DFT results

Task: estimate the r2SCAN+rVV10 result for Mg₃NbON₃ (space group Cm).
Answer: volumetric mass density 4.57 g/cm3 and cohesive energy E_c 5.36 eV atom⁻¹

Q: What does PBEsol, at 300 K with vibrations give for GdMn2B6 (space group Immm)?
A: The PBEsol volume at room temperature including vibrational effects is 8.91 Å3/atom.

Task: estimate the r2SCAN+rVV10 result for KSnSb (space group P63mc).
Answer: atomic volume 36.3 Å3/atom
Experimentally, it has a volume of 35.89 Å³/atom (diffraction).

Task: estimate the r²SCAN result for KTh₂V₃O₁₂ (space group C2/c).
Answer: atomic volume 14.6 Å3/atom

Task: estimate the r2SCAN+rVV10 result for tantalum digermanide (space group I4/mcm) (element: Ta).
Answer: Ta EFG V_zz -21.26 10²¹ V/m², EFG asymmetry parameter η at Ta 0.00, ¹⁸¹Ta NQCC 1629.67 MHz and highest ¹⁸¹Ta NQR frequency 349.21 MHz

Task: estimate the r2SCAN+rVV10 with independent particles and r2SCAN+rVV10's gap, where absorption reaches 1 per μm result for Mg₃ONBr (space group R3m).
Answer: optical absorption edge taken at α = 1 μm⁻¹ 2.42 eV

Q: What does r²SCAN give for K6PdTe2 (space group Immm)?
A: The ion-clamped dielectric constant is 3.97.

Task: estimate the r2SCAN+rVV10 with independent particles and HSE06's gap, at long wavelengths result for SnICl (space group Pnma).
Answer: zero-frequency birefringence at the independent-particle level 0.251 and n(0) (IPA) 2.49